Cu1 Ni1 Sb2 (space group P-3m1); SevenNet-0 (machine-learned potential); volume 18.7 Å³/atom [lab value: volume = 18.26 Å³/atom (diffraction)]
Ru1 Ta3 (space group Fm-3m); HSE06; volume 16.5 Å³/atom
Li1 Pd2 Si1 (space group Fm-3m); PBEsol; volume 12.7 Å³/atom
K2 Nb1 O6 Ru1 (space group Fm-3m); r2SCAN; volume 12.1 Å³/atom
Ba1 O2 V1 (space group R-3m); PBEsol (remark: not the ground state); volume 13.3 Å³/atom
SrN6 (space group Fddd); optPBE-vdW; volume 15.3 Å³/atom
Bi1 O2 Y2 (space group I4/mmm); PBEsol; volume 19.6 Å³/atom
B3As2Sb (space group P-4m2); HSE06; volume 15.0 Å³/atom
Nb1 Sc1 Si1 (space group P4/nmm); r2SCAN; volume 18.6 Å³/atom
Ge1 Hf2 O8 Pb1 (space group Cmmm); PBEsol; volume 12.0 Å³/atom
Ti2 W1 (space group P-3m1); rev-vdW-DF2; volume 16.2 Å³/atom
Li1 S7 Se1 (space group Cm); HSE06+D3(BJ); volume 19.9 Å³/atom